DFT results

Compound	Symmetry	System	experiment	Functional	Remark	Electron effective mass [m₀]
In3BP2As2	Pmm2, orthorhombic	-	-	DFT (r2SCAN)	doubtful	0.07
ordered MoS1.5Se0.5	C2/m, monoclinic	+1.6% biaxial strain parallel to (100), zero out-of-plane strain	-	PBE+D3(BJ)	doubtful	0.65
In6WO12	R-3, rhombohedral	+4.5% biaxial strain parallel to (0001), zero out-of-plane strain	-	DFT-PBEsol	-	0.21
HgAl2Te4	I-4	at 2 GPa	-	DFT (LDA)	-	0.24
SrHfO3	P4mm, tetragonal	-	-	DFT (r2SCAN)	doubtful	0.48
In2Ga2AlN5	C2221	-0.5% uniaxial strain along [010]	-	TASK	-	0.16
MgCdZrGeO6	R3, rhombohedral	-	-	DFT-PBEsol	-	0.36
GeSi2	Cm, monoclinic	under uniaxial strain of +0.8% in the [010] direction	-	GFN1-xTB (tight binding)	doubtful: the gap is so narrow that the bands may be inverted	0.35
SnGeSiN4	Pm, monoclinic	-	-	DFT-PBEsol	-	0.28
SrTiO3	Imma, orthorhombic	-2.4% (001) biaxial strain	SrTiO3 (Pm-3m): electron mass 1.8 mₑ (roughly, a density-of-states mass, at light doping, below 9 K, from the electronic specific heat, on Nb-doped single crystals)	r2SCAN+rVV10	-	0.66
In2GaAl3P6	P-4m2, tetragonal	-2% (110) biaxial strain	-	DFT-PBE	doubtful	0.35
CdSeMoO6	-	sheet, +3% biaxial strain in its plane	-	DFT (r2SCAN)	doubtful	5.88
SrPbTiSnO6	Pmm2, orthorhombic	-	-	RPBE	doubtful	1.70
AlGa4P3As2	R3m	-	-	DFT-PBEsol	doubtful	0.16
BaLiTeF	P4/nmm, tetragonal	-	-	DFT-PBEsol	-	0.49
HgIn2S4	I-4	-	-	DFT (r2SCAN)	-	0.19